DFT results

formula  symmetry  case  method  remark  result  measured
AlCu$_{4}$GaMnZn  P4/mmm  lattice parameters set to MnCu$_{4}$ZnInGa values  PBEsol+DMFT  -  maximum dynamically screened moment of a d shell in the paramagnetic state 3.383 μB; largest instantaneous d-electron local moment 3.548 μB  -
Ca$_{2}$CoNi$_{3}$  C2/m  uniaxially strained by +3.6% along [010], zero transverse strain  PBEsol+DMFT  -  maximum dynamically screened moment of a d shell in the paramagnetic state 0.746 μB; largest instantaneous d-electron local moment 1.484 μB; m*/m$_{band}$ 2.018  -
Mo$_{3}$NiRu$_{2}$  P$\bar{6}$m2  -  DFT (PBEsol)  -  volume per atom 14 Å^3/atom  -
Au6ZnGa  Pmmm  -  DFT-LDA  doubtful: it includes the strain energy of another functional's geometry  relative energy E$_{rel}$ (reference: Fmmm ordering) 1.935 meV atom⁻¹  -
InLaS$_{2}$  R$\bar{3}$m  ε$_{biax}$ = +3% in the (0001) plane, all other strains zero  DFT (PBEsol)  doubtful  electron band mass 0.84 m_0  -
Au$_{2}$Mg$_{2}$Sn$_{2}$Sr  R$\bar{3}$m  -  optB88-vdW  -  DOS near E$_{F}$ (about ±0.2 eV) 0.240 states/eV per atom  -
C$_{2}$TaV$_{2}$  Immm  -  DFT (PBEsol)  -  calculated energy gap 0.0 eV  -
ClHNa$_{2}$  P4/mmm  -  DFT-LDA  -  elastic Debye temperature θ$_{D}$ 391.3 K  -
CsCl-type calcium selenide  -  -  MS-B86bl  -  reciprocal of the direction-averaged inverse hole effective mass 0.346 m_0  -
Al$_{3}$CoCu$_{3}$Pt  P4mm  -  DFT (r2SCAN)  -  density 8.671 g/cm3; average nearest-neighbor distance 2.509 angstrom; length of lattice vector a 2.943 angstrom; unit-cell parameter c 11.62 angstrom; average distance from the Cu site to the atoms in its nearest-neighbour shell 2.701 angstrom  -
BaP2O4H4  Ccce  -0.5% uniaxial strain along [001]  rev-vdW-DF2  -  volume per atom 13 Å^3/atom  unstrained BaP2O4H4 (Ccce): volume = 13.64 Å³/atom (296 K, diffraction)
Ru$_{2}$ScTi$_{2}$V$_{2}$Zr  P$\bar{4}$m2  -  DFT (PBEsol)  -  magnetic moment 0.0 μ_B/atom  -
GeNb$_{7}$  I4/mmm  -  MACE-MPA-0 (machine-learned potential)  -  volume per atom 18 Å^3/atom  -
ordered NbSe$_{0.5}$S$_{0.5}$  Pmm2  Pmm2-type order, 25% pairs of dissimilar atoms  DFT (r2SCAN)  -  volume per atom 17 Å^3/atom  -
MgPbSSe  Cm  -  DFT (PBEsol)  -  average distance from the Mg site to the atoms in its nearest-neighbour shell 2.685 angstrom  -
C$_{2}$Cr$_{3}$N$_{4}$Ta$_{3}$  P3m1  -  DFT (r2SCAN)  -  volume per atom 10 Å^3/atom  -